DFT results

HSE06+BSE gives CuAu-ordered Ga₀.₅Al₀.₅N in #115 (under 5 GPa) a refractive index at 589 nm with excitons of 2.373.

DFT-r2SCAN predicts that WNi₄ in #87 has a density of states within about 0.2 eV of the Fermi level of 0.872 states/eV per atom, a Drude plasma energy (mean over directions) of 3.286 eV, a Drude plasma energy (along c) of 3.978 eV, a resistivity times mean free path, ρλ (mean over directions) of 12.15 10⁻¹⁶ Ω m², a resistivity times mean free path, ρλ (in the basal plane) of 15.16 10⁻¹⁶ Ω m² and a resistivity times mean free path, ρλ (along c) of 8.701 10⁻¹⁶ Ω m².

DFT-r2SCAN gives MoPd₅ in #65 a bulk modulus of 204 GPa.

PET-OMat-S (machine-learned potential) predicts that ordered In₀.₅Ga₀.₅ in #123 (remark: doubtful: it relaxed to a cell whose proportions differ from the given one's by over 8%) has a formation energy of 0.04 eV/atom.

DFT-HSE06 predicts that Mn₂SiSe₄ in #65 has an elastic Debye temperature of 310.4 K.

DFT-PBEsol predicts that Pd6In3Ti2Ga in Cmmm has a density of states within about 0.4 eV of the Fermi level of 0.507 states/eV per atom, a shear modulus (Hill average) of 44.13 GPa, a Young's modulus (Hill average) of 120.5 GPa, a Poisson's ratio (Hill average) of 0.365, a longitudinal speed of sound in a polycrystal of 4.585 km/s and a transverse speed of sound in a polycrystal of 2.113 km/s.

r²SCAN+rVV10 gives Sn4S6TeSe in Pm a density of states within about 0.4 eV of the Fermi level of 0.076 states/eV per atom.

PET-OMat-S (machine-learned potential) predicts that Sr4Pt in P2/m has a lowest optical phonon at the zone centre (negative if imaginary) of 39.91 cm⁻¹.

r²SCAN+SOC predicts that Cu₂HgSnSTe₃ in #8 (under 3 GPa) has a density of states within about 0.2 eV of the Fermi level of 0.036 states/eV per atom.

rVV10 gives FeC2N2S2 in C2/m (-1.5% uniaxial strain along [100]) (remark: not the ground state) a volume of 16.5 Å³/atom. Measurements on unstrained FeC2N2S2 (C2/m) find a volume of 16.92 Å³/atom (10 K, diffraction).

r²SCAN-L gives ZrRhNiZn in F-43m a formation energy of -0.53 eV/atom.

AM05 predicts that KO₂F₂ in #12 (remark: doubtful: it relaxed to a cell whose proportions differ from the given one's by over 8%) has a lowest optical phonon at the zone centre (negative if imaginary) of -29.39 cm⁻¹.